HfTiF6 in #225; GGA-PBEsol; V/N: 16.9 Å³/atom
PtAgIr6 in #123; r2SCAN-L; V/N: 15.0 Å³/atom
21H-silicon carbide, -2% (0001) biaxial strain; r²SCAN; V/N: 10.0 Å³/atom [experiment: unstrained SiC (R3m): volume = 10.36 Å³/atom (diffraction)]
Ti2ZrSnS8 in #10; rev-vdW-DF2; V/N: 20.9 Å³/atom
La2Al4Si4ON in #123; r²SCAN (remark: doubtful: it relaxed to a cell whose proportions differ from the given one's by over 8%); V/N: 17.7 Å³/atom
GeSi2C2Sn in #119; GGA-PBEsol; V/N: 15.3 Å³/atom
Cd2GeSiN4 in #121, -1.5% (001) biaxial strain; PET-OMAD-S (machine-learned potential); V/N: 12.1 Å³/atom
silver orthophosphate in #215; MACE-MPA-0 (machine-learned potential); V/N: 15.0 Å³/atom [experiment: Ag3PO4 (P-43n): volume = 13.68 Å³/atom (diffraction)]